DFT results

AuCu2GaS4 in C2 / DFT-PBEsol / electronic density of states near the Fermi level (within about 0.4 eV) 0.563 states/eV per atom / E − E(I-42m ordering) -2.238 meV atom⁻¹
Co5In2Ni in R3m, -1% biaxial strain in the (10-10) plane / HISS / theoretical band gap 0.00 eV
NaLiV2Se3S in C2/m, -1.5% biaxial strain in the (001) plane / evGW0@r²SCAN / theoretical lowest direct band-gap energy E_dir 1.073 eV
BaHfN2 in P4/nmm / MS2 (remark: doubtful) / electron effective mass 0.29 m_e
Nb3MnFe2 in P4/mmm / PET-OMat-S (machine-learned potential) / elastic tensor component C44 56.82 GPa / ν_VRH 0.358 / aggregate compressional wave velocity V_P 5.625 km/s / polycrystalline shear wave velocity 2.645 km/s / Debye temperature Θ_D from the average sound velocity 363.4 K
C6H4ClNO2 in P1, at 2 GPa / r²SCAN+D3(BJ) / electron effective mass 2.71 m_e
YSiGe in P-6m2, P-6m2 order with 33% unlike pairs / DFT-r2SCAN (remark: doubtful) / electronic density of states near the Fermi level (within about 0.4 eV) 0.508 states/eV per atom
C18H12N4 in P-1 / r²SCAN+D3(BJ) / a-axis lattice constant 6.346 Å / lattice parameter b 7.504 Å / length of lattice vector c 8.044 Å / density 1.320 g/cm3 / average nearest-neighbor distance 1.141 Å [measured: a = 6.389, b = 7.608, c = 8.311 Å (single crystal, 295 K, single-crystal X-ray diffraction, on the paper's own axes)]
GeSi5 in P-3m1, -2% uniaxial strain along [0001] / DFT-r2SCAN / electron effective mass 0.29 m_e
CrCu7 in Fm-3m / MACE-MPA-0 (machine-learned potential) / bulk modulus B_0 126 GPa
NaICl2 in P63/mmc / SOGGA11 / bulk modulus B_0 14 GPa
Mn2Ta2CSi2 in I4/mmm / PET-OMat-S (machine-learned potential) / softest optical mode frequency at q = 0 (negative if unstable) 41.22 cm-1
Y4V3GaO12 in P-1 / MACE-MPA-0 (machine-learned potential) / softest optical mode frequency at q = 0 (negative if unstable) 87.22 cm-1
Ti4AuAsO2 in P-6m2 / PBEsol+U / theoretical band gap 0.00 eV
TiSnS4 in P2/m / r²SCAN+rVV10 / mean distance d_avg of the 6 nearest atoms from the Ti site 2.458 Å
Sc3HfCo4 in Pmmm / DFT-PBEsol / a-axis lattice constant 3.095 Å / lattice parameter b 4.360 Å / length of lattice vector c 8.724 Å / density 7.746 g/cm3 / average nearest-neighbor distance 2.646 Å / shortest center-to-vertex distance in the Hf coordination polyhedron 2.625 Å